Within PET-OMat-S (machine-learned potential), ordered Li2Si0.5Ge0.5S3 (P1, no. 1) is found to have a volume of 20.3 Å³ per atom.
Within PET-MAD-S 1.6 (machine-learned potential), IKO3 (P21/m, no. 11) is found to have a volume of 19.2 Å³ per atom. When IKO3 (P1) is measured, the volume is 17.76 Å³/atom (diffraction).
PdNiInSn (P4mm) (-3.6% uniaxial strain along [001]) was studied in SOGGA, where its volume equals 16.8 Å³ per atom.
Al2As3NSb2 (P-4m2, no. 115) was studied in DFT (LDA), where its volume equals 23.4 Å³ per atom.
Within MACE-MPA-0 (machine-learned potential), ordered BeZnTe0.5S1.5 (Cm, no. 8) is found to have a volume of 19.3 Å³ per atom.
AgCuHfRb2Te4 (C222, no. 21) (under 2 GPa pressure) was studied in DFT (PBEsol), where its volume equals 29.7 Å³ per atom.
CrMo6V (Cmmm, no. 65) was studied in HISS, where its volume equals 14.5 Å³ per atom.
ordered HfSSe0.5Te0.5 (P21/m, no. 11) was studied in PET-OMat-S (machine-learned potential) (remark: doubtful: it relaxed to a cell whose proportions differ from the given one's by over 8%), where its volume equals 32.3 Å³ per atom.
Within hybrid DFT (HSE06), Pb2CdZnSe4 (Pm) is found to have a volume of 32.1 Å³ per atom.
Within SevenNet-0+D3(BJ) (machine-learned potential), C2H6Cl5TaTe (Cmc21, no. 36) is found to have a volume of 17.4 Å³ per atom. In experiments on it, the volume is 17.25 Å³/atom (100 K, diffraction).
Within vdW-DF-cx, In4AlPSb4 (R3m) is found to have a volume of 32.4 Å³ per atom.
CaIn2O6Si (Cc, no. 9) was studied in PET-OMat-S (machine-learned potential), where its volume equals 13.6 Å³ per atom.
Within PET-OMat-S (machine-learned potential), Sc2GeSe4 (P1) (P1 order with 50% unlike pairs) is found to have a volume of 24.7 Å³ per atom.
Within DFT (r2SCAN), ordered TaZr0.5Ti0.5Si2 (Pm, no. 6) is found to have a volume of 15.6 Å³ per atom.
Within PET-OMat-S (machine-learned potential), Co4NiRuTi2 (R-3m, no. 166) is found to have a volume of 12.5 Å³ per atom.
Within DFT (r2SCAN), ordered Sn1.5GeSi0.5N4 (R3m, no. 160) (uniaxial strain ε = +1% along [1-100]) is found to have a volume of 11.3 Å³ per atom.